First-principles data

Calculations on RbNaHI (P4mm, No. 99) with DFT (PBE) yield a mean electron mass of 0.43 m_e.

With DFT (PBEsol), we obtain for In<sub>5</sub>Al<sub>3</sub>P<sub>7</sub>As (Cm, No. 8) (ε<sub>biax</sub> = +3% in the (001) plane) a calculated smallest direct gap of 1.001 eV.

With DFT (PBEsol), we obtain for rock-salt YN (Fm-3m) a shear modulus (Hill average) of 130.5 GPa, a Young's modulus (Hill average) of 312.6 GPa, an elastic constant C11 of 353.1 GPa, an elastic constant C12 of 81.95 GPa, an elastic constant C44 of 127.3 GPa and a Poisson's ratio (Hill average) of 0.198.

Calculations on bcc Fe (Im-3m) with r2SCAN meta-GGA yield a volume of 11.8 Å³/atom. As measured, it has a volume of 11.78 Å³/atom (diffraction).

With DFT (PBE), we obtain for the vanadium manganese phosphide VMnP (P4/nmm, No. 129) a net moment of 0.35 μB/atom.

With PBE+U, we obtain for rutile NiF2 (P42/mnm) a largest spin moment on one atom of 1.864 μB. Experiment gives NiF2 (P42/mnm) an ordered moment of 2 μB (rutile, for Ni).

With r2SCAN meta-GGA, we obtain for the barium strontium titanium oxide BaSr<sub>2</sub>Ti<sub>3</sub>O<sub>9</sub> (P4/mmm, No. 123) a lattice constant a of 3.942 Å, a lattice constant c of 11.82 Å, a density of 5.424 g/cm³, a mean distance to the nearest neighbour of 2.124 Å, a shortest distance from O to its first shell of neighbours of 1.942 Å and a longest distance from O to its first shell of neighbours of 2.021 Å.

With PET-OMat-S+D3(BJ) (machine-learned potential), we obtain for In<sub>4</sub>BAs<sub>2</sub>Sb<sub>3</sub> (Cm, No. 8) a volume of 28.4 Å³/atom.

Calculations on LuSi<sub>2</sub>TaO<sub>8</sub> (I-4m2, No. 119) (lattice parameters set to LaSi<sub>2</sub>TaO<sub>8</sub> values) with DFT (PBE) yield a calculated band gap of 3.18 eV.

Calculations on the tungsten molybdenum nitride W<sub>3</sub>Mo<sub>5</sub>N<sub>8</sub> (P-3m1, No. 164) with PW91 (remark: doubtful: it includes the strain energy of another functional's geometry) yield an energy of formation of -0.37 eV/atom.

Calculations on In4AlSbAs4 (Cm) with DFT (PBEsol) yield a calculated band gap of 0.00 eV.

Calculations on Cd<sub>4</sub>STe<sub>2</sub>Se (Pmm2, No. 25) with DFT-LDA yield a mean electron mass of 0.05 m_e.